DFT results

Al2Mo3O12 (P21/c) by DFT (r2SCAN) -> energy of formation -2.46 eV/atom
rhombohedral I3Sb (R-3) by r2SCAN+rVV10, corrected for spin-orbit coupling -> energy of formation -0.35 eV/atom; vs measured: formation enthalpy = -23 kcal/mol, or -0.249 eV/atom (BiI3 type, 298 K)
β-BFe (Pnma) by MS2 -> energy of formation -0.26 eV/atom; vs measured: formation enthalpy = -70 kJ/mol (approximate value)
rocksalt IRb (Fm-3m) by DFT (r2SCAN) -> energy of formation -1.73 eV/atom; vs measured: formation enthalpy = -334 kJ/mol (cubic, 298 K)
OsO4 (osmium oxide) (C2/c) by hybrid DFT (HSE06) -> energy of formation -0.80 eV/atom; vs measured: formation enthalpy = -94 kcal/mol (298 K)
Mn3S12Sb4Sm2 (C2/m) by r2SCAN+D4 -> energy of formation -1.06 eV/atom
iodargyrite (AgI) by hybrid DFT (HSE06) -> energy of formation -0.42 eV/atom; vs measured: formation enthalpy = -14.9 kcal/mol, or -0.323 eV/atom (hexagonal)
cubanite (CuFe2S3) (Pnma) by DFT (PBEsol) (remark: it relaxed far from the starting structure) -> energy of formation -0.40 eV/atom
EuGeS4Zn (Fddd) by r2SCAN0 -> energy of formation -1.19 eV/atom
Mn-Ni compound MnNi (P4/mmm) by r2SCANh -> energy of formation -0.41 eV/atom
smithsonite (CO3Zn) by PET-OMat (a learned potential that was trained on PBE), at its own relaxed structure and not DFT's -> energy of formation -1.40 eV/atom; vs measured: formation enthalpy = -812.78 kJ/mol (smithsonite, 298 K)
YbTe (Fm-3m) by OFR2 -> energy of formation -1.69 eV/atom
B2 AuSc by BEEF-vdW -> energy of formation -0.76 eV/atom; vs measured: formation enthalpy = -152 kJ/mol
B3Cd4GdO10 (Cm) by DFT (PBEsol) -> energy of formation -2.05 eV/atom
CsCl-type CdTm (Pm-3m) by vdW-DF2 -> energy of formation -0.24 eV/atom
L12 Rh3Ti by rVV10 -> energy of formation -0.61 eV/atom
CaMgSi (calcium magnesium silicide) (Pnma) by rVV10 -> energy of formation -0.42 eV/atom
C15 NbCr2 (Fd-3m) by BLYP -> energy of formation -0.01 eV/atom; vs measured: formation enthalpy = -8.701 kJ/mol (drop solution calorimetry)
h-HoMnO3 by SCAN -> energy of formation -3.08 eV/atom
VMoO5 (P4/n) by DFT (r2SCAN) -> energy of formation -2.30 eV/atom
As2Na2OTi2 (I4/mmm) by SCAN -> energy of formation -1.43 eV/atom
perovskite F3KNi (Pm-3m) by DFT (PBEsol) -> energy of formation -2.18 eV/atom
vacancy-ordered double perovskite Br6Rb2Te by revPBE+D3 -> energy of formation -1.10 eV/atom
CsCdInTe3 (cesium cadmium indium telluride) (C2/c) by HSE06, corrected for spin-orbit coupling -> energy of formation -0.79 eV/atom